Simulation summary

Compound  Symmetry  Case  Functional  Remark  Cell volume per atom [Å³ per atom]  measured
Nb$_{4}$ZrC$_{4}$  I4/m  -  PBEsol  -  12.5  -
TiAg$_{2}$Al  Fm$\bar{3}$m  -  HSEsol  -  16.0  -
CoTiRhSe4  Cm  -  PBEsol  -  17.0  -
Ag$_{2}$SiS$_{3}$  P2$_{1}$/c  -  r2SCAN  -  21.4  -
NbTi$_{2}$Si$_{3}$C$_{6}$  P3m1  -  LDA  -  11.5  -
Ta2MoSi2C5  P3m1  P3m1 order with 43% unlike pairs  PET-OMAD-S (machine-learned potential)  -  12.3  -
RbZn4As3  P4/mmm  -  r2SCAN  -  22.3  volume = 22.52 Å³/atom (200 K, diffraction)
C$_{6}$Al$_{2}$Cl$_{10}$N$_{2}$S$_{4}$  P$\bar{1}$  [001] axis strained uniaxially by +2%  r2SCAN+D4  -  22.0  unstrained C6Al2Cl10N2S4 (P-1): volume = 22.63 Å³/atom (293 K, diffraction)
Pt$_{4}$Cd$_{3}$Al  I4/mmm  -  PBEsol  -  16.1  -
CoNi7B4  Amm2  -  PET-OMat-S (machine-learned potential)  -  8.7  -
Ga$_{3}$AlN$_{3}$P  R3m  -  SevenNet-l3i5+D3(BJ) (machine-learned potential)  -  12.9  -
Cu$_{2}$CdGeS$_{4}$  Aem2  -  PBEsol  -  19.4  Cu2CdGeS4 (Pmn21): volume = 19.85 Å³/atom (diffraction)
TiNi$_{4}$S$_{4}$  I$\bar{4}$2m  -  AM05  -  15.2  -
FeCoAs  P$\bar{6}$2m  -  SevenNet-0 (machine-learned potential)  -  12.5  -
Rb$_{2}$K$_{2}$AgAuP$_{2}$  Pm  +1.5% equibiaxial strain in (010)  HSE06  -  30.7  -
In$_{3}$GaP$_{4}$  Amm2  -  PBEsol  -  24.0  -
Pb$_{4}$MgS$_{2}$Se$_{3}$  R$\bar{3}$m  -  r2SCAN  -  26.5  -
MgAuSn$_{2}$  Cmcm  -  LDA  -  22.6  -
CdHg$_{3}$Mg$_{4}$S$_{2}$Se$_{6}$  Cm  [010] axis strained uniaxially by +1%  HSE06  -  27.0  -
AgSe  I4/m  [001] axis strained uniaxially by -2.4%  r2SCAN  -  24.7  -
HfTi$_{3}$Bi$_{2}$P$_{2}$  P3m1  -  r2SCAN  -  19.4  -
orthorhombic SrCuO$_{2}$  -  -  PET-OMAD-S (machine-learned potential)  -  14.0  -
V$_{2}$Mn$_{3}$Al  Cmmm  -  PBEsol  doubtful  11.7  -
CdZn$_{5}$Se$_{4}$Te$_{2}$  P31m  -0.8% equibiaxial strain in (0001)  HSE06  -  25.7  -